Simulation summary

## RhNbO4, (001) slab, slab thickness of about 13 Å, indexed in the ordered cell, O atoms nearest the surface replaced with Se
hybrid DFT (HSE06) results
calculated direct band gap: 1.177 eV

## Ag2BrCl3 (Pm), 2D form, 1 ML
HSE06+D3(BJ) results
calculated VBM–CBM gap: 0.0 eV

## BaPt3 (R-3m), (11-20) surface, 9.1 Å film
hybrid DFT (HSE06) results
remark: doubtful: it includes the strain energy of another functional's geometry
specific surface energy: 1.2 J/m2

## Ti7NbN8 (R-3m), H substitutional on N (site 2 of 4), with 4.17% hydrogen
MS-PBEl results
density of states within about 0.4 eV of the Fermi energy: 0.399 states/eV per atom

## Mg3Rh3Ge (R-3m), neutral Mg vacancy, 28-atom simulation cell, with respect to the elemental phases
PET-OMAD-S (machine-learned potential) results
E_form: 2.4 eV

## In4GaAs4Sb (I-4m2)
DFT (r2SCAN) results
ΔEf: -0.3 eV per atom

## CsSrBr3 (R3c), (11-20) facet, slab thickness = 16.7 Å
DFT (PBEsol) results
ionisation energy: 6.6 eV

## A15 Mo3Al (Pm-3n), Bi substitutional on Mo, with 16.7% bismuth
MS2 results
density of states within about 0.4 eV of the Fermi energy: 0.760 states/eV per atom

## SrPb2Se3 (Immm)
DFT (PBEsol) results
ΔEf: -1.0 eV per atom

## GeCu2O4 (C2/c)
mBEEF results
maximum local spin moment: 0.685 μ_B
experimental value: GeCu2O4 (I41/amd): ordered moment 0.89 μB (for Cu, roughly, at 2 K, by neutron diffraction, on a powder)

## BaZrWN4 (P2_1/m)
PET-OMAD-S (machine-learned potential) results
ΔEf: -1.0 eV per atom

## rhombohedral ScCuO2, Ge substitutional on O, 1 of 14 replaced
hybrid DFT (HSE06) results
energy of substitution: 8.2 eV

## La5CoSn (P4/mmm)
DFT (PBEsol) results
volume: 28 Å^3/atom

## RhAg8 (I4/mmm)
PET-OMat-S (machine-learned potential) results
bulk modulus: 93 GPa

## Pd3CuIn2 (P4/mmm), (110) facet, slab thickness = 9.2 Å
DFT (r2SCAN) results
density of states within about 0.2 eV of the Fermi energy: 0.423 states/eV per atom

## Ba2PtPd, (100) slab, slab thickness of about 11 Å, indexed in the ordered cell, Pd atoms nearest the surface replaced with Ni
DFT (PBEsol) results
average nearest-neighbor distance: 2.766 angstrom
out-of-plane distance between the outermost atoms: 9.274 angstrom
minimum distance d_min from a substitution site to any atom in the rest of the slab: 2.424 angstrom

## LaIr4B4 (P4_2/n), neutral H in an interstitial position, 36-atom simulation cell, with respect to the elemental phases
MS1 results
remark: doubtful: it includes the strain energy of another functional's geometry
E_form: 0.8 eV

## TaSiTe (P4/nmm), neutral antisite Si on the Ta sublattice, 24-atom simulation cell, with respect to the elemental phases
hybrid DFT (HSE06) results
remark: doubtful: it includes the strain energy of another functional's geometry
E_form: 3.3 eV

## BaCaPb (Pnma), (100) facet, slab thickness = 8.8 Å
hybrid DFT (HSE06) results
remark: doubtful: it includes the strain energy of another functional's geometry
specific surface energy: 0.8 J/m2

## AgCu5 (P4/mmm), (110) facet, slab thickness = 7.5 Å
DFT (PBEsol) results
remark: doubtful
density of states within about 0.2 eV of the Fermi energy: 0.368 states/eV per atom

## Nb2WSe6 (C2/m)
rVV10 results
volume: 23 Å^3/atom

## Sr4Mg5La (P4/mmm)
DFT (PBEsol) results
lowest q = 0 optical phonon frequency ν_opt (minus sign if imaginary): 42.05 cm^-1

## Hf3Zr2Se10 (C2/m)
HSE06+D3 results
calculated direct band gap: 1.254 eV

## Hf2Ni2Zn3 (C2/m), (100) facet, slab thickness = 12.3 Å
hybrid DFT (HSE06) results
calculated VBM–CBM gap: 0.0 eV